DFT (r2SCAN) gives rock-salt LaTe (space group Fm-3m) (-1.5% biaxial strain in the (110) plane) a volume of 34 Å³/atom. Experimentally, unstrained LaTe (Fm-3m) has a volume of 33.32 Å³/atom (diffraction).
DFT (r2SCAN) predicts that rocksalt InN (space group Fm-3m, cubic) has a volume of 13 Å³/atom. In experiments on InN (P63mc), the volume is 15.39 Å³/atom (diffraction).
WC gives rhombohedral CdMgTe2 (space group R3m, rhombohedral) a volume of 34 Å³/atom.
PBE+D3(BJ) gives SbI3Cl8 (space group P-1) (+0.5% uniaxial strain along [100]) a volume of 32 Å³/atom. In experiments on unstrained SbI3Cl8 (P-1), the volume is 31.29 Å³/atom (diffraction).
GFN1-xTB (tight binding) predicts that 4H-Ge has a volume of 24 Å³/atom. In the lab, Ge (Fd-3m) shows a volume of 22.63 Å³/atom (298 K, diffraction).
DFT (PBEsol) gives rhombohedral CrKS2 (space group R-3m, rhombohedral) a volume of 20 Å³/atom. In the lab, it shows a volume of 19.99 Å³/atom (diffraction).
DFT (PBE) predicts that rutile (TiO2) (+2.25% biaxial strain in the (001) plane) has a volume of 11 Å³/atom. Measurements on unstrained TiO2 (P42/mnm) find a volume of 10.38 Å³/atom (diffraction).
PET-OMat-S (machine-learned potential) predicts that orthorhombic Ni4CoMn3 (space group Cmmm, orthorhombic) (+1.6% biaxial strain in the (001) plane) has a volume of 12 Å³/atom.
bond-order (force field) predicts that trigonal ZnCdTe2 (space group P3m1, trigonal) has a volume of 31 Å³/atom.
DFT (PBE) gives tetragonal WHfTe8 (space group P422, tetragonal) (-1.5% biaxial strain in the (001) plane) a volume of 30 Å³/atom.
DFT (PBE) predicts that orthorhombic CuYOS (space group Pmm2, orthorhombic) (at 15 GPa) has a volume of 15 Å³/atom.
DFT (PBEsol) predicts that RuWO5 (space group Amm2) (-0.75% biaxial strain in the (100) plane) has a volume of 13 Å³/atom.
DFT (PBEsol) gives trigonal GaBP2 (space group P3m1, trigonal) a volume of 16 Å³/atom.
DFT (r2SCAN) predicts that Ca2TiSnO6 (space group P4/mmm) (at 3 GPa) has a volume of 12 Å³/atom.
DFT (PBEsol) gives hexagonal Mo2WN3 (space group P6_3/mmc, hexagonal) a volume of 10 Å³/atom.
DFT (PBEsol) predicts that orthorhombic Cd7SSe6 (space group Imm2, orthorhombic) has a volume of 28 Å³/atom.